{"compound": "SiO2", "system": "(001) film, about 9 Å thick, with S for the outermost O", "method": "rev-vdW-DF2", "calculated band gap [eV]": 2.71}
{"compound": "ZrTiP2Cl2", "space_group": "Pmm2", "system": "sheet, 1L nanosheet", "method": "PBE+D3(BJ)", "density of states N(E) averaged over approximately EF ± 0.2 eV [states/eV per atom]": 0.141}
{"compound": "Ti3Ta3Al2C4", "space_group": "P-3m1", "system": "Mo atom occupying a Ta lattice site (Mo(Ta)) (6-fold site), 1 of 12 replaced", "method": "RPBE", "remark": "doubtful: it includes the strain energy of another functional's geometry", "substitutional energy [eV]": 1.10}
{"compound": "Ni", "space_group": "Fm-3m", "method": "ADP (force field)", "atomic volume [Å^3/atom]": 10.9, "expt.": "volume = 10.94 Å³/atom (diffraction)"}
{"compound": "CoPt", "system": "(11-20) film, approximately 8 Å thick, {110} in cubic notation, with nickel replacing the outermost cobalt", "method": "optB88-vdW", "WF [eV]": 4.79}
{"compound": "In6P4SbAs", "space_group": "Cm", "method": "GFN1-xTB (tight binding)", "atomic volume [Å^3/atom]": 27.8}
{"compound": "hexagonal MoP (11-20)", "system": "thickness t = 11.3 Å", "method": "RPBE", "remark": "doubtful: it includes the strain energy of another functional's geometry", "surface energy γ [J m-2]": 2.25}
{"compound": "InGa2AlP4", "space_group": "Amm2", "system": "neutral Al-on-In antisite, 32-atom cell, from the pure elements", "method": "r²SCAN", "E_f [eV]": -0.98}
{"compound": "SrAlSi", "space_group": "P-6m2", "system": "Bi atom occupying a Si lattice site (Bi(Si)), 1 of 8 replaced", "method": "SCAN", "density of states N(E) averaged over approximately EF ± 0.4 eV [states/eV per atom]": 0.399}
{"compound": "MgZnBrCl3", "system": "sheet", "method": "PBEsol+D3(BJ)", "electron affinity (EA) [eV]": 3.12}
{"compound": "IrAl3 (11-20)", "space_group": "R-3m", "system": "thickness t = 8.6 Å", "method": "LDA", "density of states N(E) averaged over approximately EF ± 0.2 eV [states/eV per atom]": 0.470}
{"compound": "MoPI", "space_group": "P6_3mc", "method": "rev-vdW-DF2", "ΔHf [eV per atom]": -0.14}
{"compound": "Co2NiSi6", "space_group": "P-3m1", "system": "Zn atom occupying a Si lattice site (Zn(Si)) (next to 4 Co), 1 of 24 replaced", "method": "r2SCAN+SOC", "remark": "doubtful: it includes the strain energy of another functional's geometry", "substitutional energy [eV]": 1.19}
{"compound": "In2Ga4AlSb7", "space_group": "R3m", "method": "WC", "calculated ε(lowest unoccupied) − ε(highest occupied) [eV]": 0.000}
{"compound": "Au", "system": "(111) film, thickness ~9 Å, In replacing the outermost Au atoms", "method": "r²SCAN", "remark": "doubtful", "density of states N(E) averaged over approximately EF ± 0.2 eV [states/eV per atom]": 0.365}
{"compound": "Hf3ZrO8", "space_group": "Amm2", "system": "neutral Hf monovacancy (V(Hf)) (site 1 of 2), 24-atom supercell, referenced to the pure elements", "method": "r²SCAN", "E_f [eV]": 17.16}
{"compound": "GeBiSbTe4", "space_group": "R3m", "system": "sheet, 1L nanosheet", "method": "r2SCAN+rVV10", "calculated direct band gap [eV]": 0.738, "expt.": "bulk GeBiSbTe4 (trigonal, R-3m): band gap = 0.2 eV"}
{"compound": "rutile IrO2", "system": "Si atom occupying an Ir lattice site (Si(Ir)), 1 of 8 replaced", "method": "PBEsol", "density of states N(E) averaged over approximately EF ± 0.4 eV [states/eV per atom]": 0.419}
{"compound": "Ga2TeSe", "space_group": "P-6m2", "system": "neutral Se on the Te site (Se(Te)), 32-atom supercell, referenced to the pure elements", "method": "PBE+D3(BJ)", "E_f [eV]": -0.57}
{"compound": "FeCoB2", "space_group": "P2_1/m", "method": "r²SCAN", "remark": "doubtful: it includes the strain energy of another functional's geometry", "ΔHf [eV per atom]": -0.23}
{"compound": "MgAg3 (100)", "space_group": "I4/mmm", "system": "thickness t = 6.1 Å", "method": "PBEsol", "WF [eV]": 4.14}
{"compound": "Hf2Zr2CN3", "space_group": "R3m", "method": "PET-OMat-S (machine-learned potential)", "atomic volume [Å^3/atom]": 12.1}
{"compound": "LaTi3Si4", "space_group": "Pm", "method": "LDA", "ΔHf [eV per atom]": -0.60}
{"compound": "wurtzite BeTe", "system": "neutral Be interstitial (Be(i)), 48-atom supercell", "method": "PBEsol", "max. displacement of host atoms [angstrom]": 0.092}
{"compound": "Sn2Si4CGe5", "space_group": "P1", "method": "PBE", "density of states N(E) averaged over approximately EF ± 0.4 eV [states/eV per atom]": 0.133}
{"compound": "BaSi2", "system": "(11-20) film, about 10 Å thick", "method": "WC", "density of states N(E) averaged over approximately EF ± 0.2 eV [states/eV per atom]": 0.311}
{"compound": "NbSe2", "space_group": "P6_3/mmc", "system": "sheet, 1L nanosheet", "method": "LDA", "density of states N(E) averaged over approximately EF ± 0.2 eV [states/eV per atom]": 0.891}
{"compound": "YAlO3", "space_group": "R-3c", "system": "(11-20) surface, 8.0 Å film", "method": "r²SCAN", "ionization energy [eV]": 6.72}
{"compound": "BaZrO3 (100)", "space_group": "I4/mcm", "system": "thickness t = 6.0 Å", "method": "r²SCAN", "⟨dNN⟩ [angstrom]": 2.120, "film thickness t from the outermost nuclear positions [angstrom]": 4.822, "minimum distance between any two atoms [angstrom]": 1.920}
{"compound": "CsRbPb2Sn2O7", "space_group": "P3", "method": "PBEsol", "electron effective mass [m_0]": 0.92}
{"compound": "ilmenite CdTiO3", "system": "N atom occupying an O lattice site (N(O)), N doping level: 16.7%", "method": "r²SCAN", "total magnetization of the cell [μB]": 1, "maximum local spin moment [μB]": 0.542}
{"compound": "SnSe2", "system": "Br atom occupying a Se lattice site (Br(Se)) in a sheet, Br doping level: 7.14%", "method": "PBE", "remark": "doubtful", "total magnetization of the cell [μB]": 0.351, "maximum local spin moment [μB]": 0.014}